First-principles data

monoclinic InGaO3 (No. 12), (100) surface plane, 6.4 Å slab | DFT-PBEsol | mean distance to the nearest neighbour: 1.913 Å | distance between the film's outermost nuclei: 4.285 Å | shortest distance between two atoms: 1.850 Å
TiCo (Pm-3m) | DFT-PBEsol | lattice constant a: 2.941 Å | density: 6.975 g/cm³ | mean distance to the nearest neighbour: 2.547 Å | shortest distance between two atoms: 2.547 Å [experimental value: a = 2.994 Å (bcc, 298 K)]
beta-InSe (P63/mmc), sheet, 1 layer | DFT (r2SCAN) | ionization potential: 6.30 eV
CaBi2O6 (No. 31) | mBJ | mean electron mass: 0.95 electron masses
CoAuSi2 (Pmn21), (010) surface, 5.5 Å film | PW91 | work function: 4.86 eV
ThAg2 (P6/mmm), (11-20) surface, 12.0 Å film | DFT (LDA) | density of states within about 0.2 eV of the Fermi level: 1.019 states/eV per atom
wurtzite zinc oxide (No. 186), (10-10) surface plane, 11.4 Å slab | PET-OMAD-S (machine-learned potential) | surface energy: 0.99 J/m²
LiRh2Si2 (P4/mbm), Ge substituting for Si, 1 in 12 | DFT (r2SCAN) | lattice constant a: 7.005 Å | lattice constant c: 2.745 Å | mean distance from the doped site to its 11 nearest neighbours: 2.625 Å | change in volume per atom: 0.736 %
Fe2CoCu (No. 47) | DFT (LDA) (remark: doubtful) | density of states within about 0.2 eV of the Fermi level: 0.982 states/eV per atom | mean Fermi velocity: 2.734 10⁵ m/s | spin polarisation near the Fermi level: -8.77 %
Janus SnSSe (P3m1) | HSE06@PBE | calculated band gap: 1.40 eV [experimental value: SnSSe (alloy, P-3m1): band gap 1.59 eV (nanostructure, diffuse reflectance)]
SnGe2Si21 (No. 8) | DFT-PBEsol | energy of formation: 0.04 eV per atom
CdPd7Si4 (No. 8), dopants on mutually distant sites | DFT-PBEsol (remark: doubtful: the cells may differ in a second way, such as a distortion that only some of them made, so their differences needn't come from the stated change) | density of states within about 0.4 eV of the Fermi level: 0.313 states/eV per atom | interaction energy of the pair (negative for attraction): -0.922 eV